Computed values

trigonal Hf₄ZrS₉Te (P3m1, No. 156), [112̄0] axis strained by +3%, remaining dimensions unchanged by r²SCAN+D3(BJ) → density of states within about 0.4 eV of the Fermi level 0.190 states/eV per atom, energy relative to the unstrained cell 8.409 meV/atom, uniaxial stress, positive in tension 3.848 GPa
rhombohedral rubidium yttrium chloride (Rb₃YCl₆) (R3̄, No. 148) by HSE03 → bulk modulus 14 GPa
monoclinic Al₃SeS (P2/m, No. 10) by r²SCAN+SOC → volume 20 Å³ per atom
rocksalt PbSe (Fm3̄m, No. 225), (110)-plane biaxial strain: -0.5% by vdW-DF-cx → lowest optical phonon at the zone centre (negative if imaginary) 57.84 cm⁻¹
tetragonal ScAu₂Sn intermetallic (I4/mmm, No. 139) by r²SCAN+SOC → volume 19 Å³ per atom
orthorhombic ordered YIn₀.₅Ga₀.₅ (Amm2, No. 38) by DFT-PBEsol → volume 25 Å³ per atom
monoclinic cadmium silver indium sulfide (Cd₂AgInS₄) (Cm, No. 8), constrained to the Mg₂AgInS₄ lattice by DFT-r2SCAN → mean distance to the nearest neighbour 2.448 Å, mean distance from the Cd site to its 4 nearest neighbours 2.497 Å
tetragonal niobium selenide (NbSe₂) (P4₂/mnm, No. 136), under 2.5 GPa by DFT-PBEsol → density of states within about 0.2 eV of the Fermi level 0.610 states/eV per atom
rhombohedral calcium mercury iodide (Ca₂HgI₄) (R3̄m, No. 166) by vdW-DF2 → bulk modulus 10 GPa
monoclinic SbSeCl (C2/m, No. 12) by PET-MAD-S 1.6+D3(BJ) (machine-learned potential) (remark: without LO-TO splitting) → top optical phonon 224 cm⁻¹
orthorhombic OsB₂ (Pmmn, No. 59), (001)-plane biaxial strain: -2% by DFT-PBEsol → calculated band gap 0.0 eV [experimental value: unstrained OsB2 (orthorhombic, Pmmn): band gap = 0 eV (metallic, no gap)]
Fe2CoNiPd4P4 (I-42m) by DFT-PBEsol → density of states within about 0.4 eV of the Fermi level 0.399 states/eV per atom, shear modulus (Hill average) 73.61 GPa, Young's modulus (Hill average) 197.9 GPa, highest zone-centre vibration of the computed cell 461.5 cm⁻¹, energy of mixing from FeCoPd2P2 and FeNiPd2P2 in the P-4m2 structure -8.326 meV/atom, Poisson's ratio (Hill average) 0.344
rhombohedral Ta₃Mo₂ intermetallic (R3̄m, No. 166) by PET-OMat-S (machine-learned potential) → elastic constant C44 84.80 GPa, Poisson's ratio (Hill average) 0.356, longitudinal speed of sound in a polycrystal 4.668 km/s, transverse speed of sound in a polycrystal 2.206 km/s, elastic Debye temperature 286.7 K
CaCuF6 (R-3), -1.6% biaxial strain in the (0001) plane by PBEsol+SOC (remark: doubtful: the average over energy may be far from the value at the Fermi level itself, and can even change the other way) → density of states within about 0.2 eV of the Fermi level 0.636 states/eV per atom
hexagonal TaRhPt intermetallic (P6₃/mmc, No. 194) by PET-MAD-S 1.6 (machine-learned potential) → lowest optical phonon at the zone centre (negative if imaginary) 67.59 cm⁻¹
TaV2 (I4/mmm) by DFT-r2SCAN → resistivity times mean free path, ρλ (in the basal plane) 4.606 10⁻¹⁶ Ω m², resistivity times mean free path, ρλ (along c) 9.143 10⁻¹⁶ Ω m²
Ni3Sn-type Sc₃In by r²SCAN-L → volume 23 Å³ per atom [experimental value: volume = 23.13 Å³/atom (diffraction)]
monoclinic MgZn₃STe₃ (Pm, No. 6) by DFT-PBEsol → bulk modulus 49 GPa
trigonal indium scandium nitride (In₅ScN₆) (P31m, No. 157) by GFN1-xTB (tight binding) → bulk modulus 80 GPa
rhombohedral BaB₂SiO₆ (R3̄, No. 148) by TM → calculated band gap 5.0 eV
monoclinic Zn₂Mn₂S₃Te (Pm, No. 6) by DFT-PBEsol → energy of formation -0.4 eV per atom
orthorhombic Mg₂Hg₂S₃Te (Cmmm, No. 65) by DFT-r2SCAN → lowest optical phonon at the zone centre (negative if imaginary) -46.66 cm⁻¹
tetragonal lithium cadmium lead oxide (Li₂CdPbO₄) (I4̄2m, No. 121) by DFT-r2SCAN (remark: doubtful) → lattice constant c 7.552 Å
tetragonal ZrIn₂Al intermetallic (I4̄m2, No. 119) by DFT (LDA) → volume 20 Å³ per atom
orthorhombic lithium sulfide (Li₂S) (Pnma, No. 62) by PET-OMat-S (machine-learned potential) → volume 14 Å³ per atom [experimental value: Li2S (Fm-3m): volume = 15.62 Å³/atom (diffraction)]
V2Co (I4/mcm) by DFT-PBEsol → volume 12 Å³ per atom
Na2Au2Ba2Te3Se (P1) by PET-OMat-S (machine-learned potential) → bulk modulus 23 GPa
tetragonal scandium manganese gold carbide (Sc₂MnAuC) (P4/mmm, No. 123) by DFT-r2SCAN (remark: not the ground state) → net moment 0.6 μB per atom
monoclinic Nb₁₀CoRh intermetallic (C2/m, No. 12), (100)-plane biaxial strain: +3% by DFT-HSE06 → density of states within about 0.4 eV of the Fermi level 0.731 states/eV per atom, energy relative to the unstrained cell 24.25 meV/atom, mean in-plane stress, positive in tension 7.171 GPa
tetragonal Nb₅Ru intermetallic (P4/mmm, No. 123) by PET-MAD-S 1.6 (machine-learned potential) → volume 17 Å³ per atom
orthorhombic HfSn₂ intermetallic (Cmcm, No. 63), (001)-plane biaxial strain: -2.25% by HISS → lowest optical phonon at the zone centre (negative if imaginary) 64.44 cm⁻¹
tetragonal Sc₃BC₃ (P4/mmm, No. 123) by DFT-PBEsol → density of states within about 0.2 eV of the Fermi level 0.307 states/eV per atom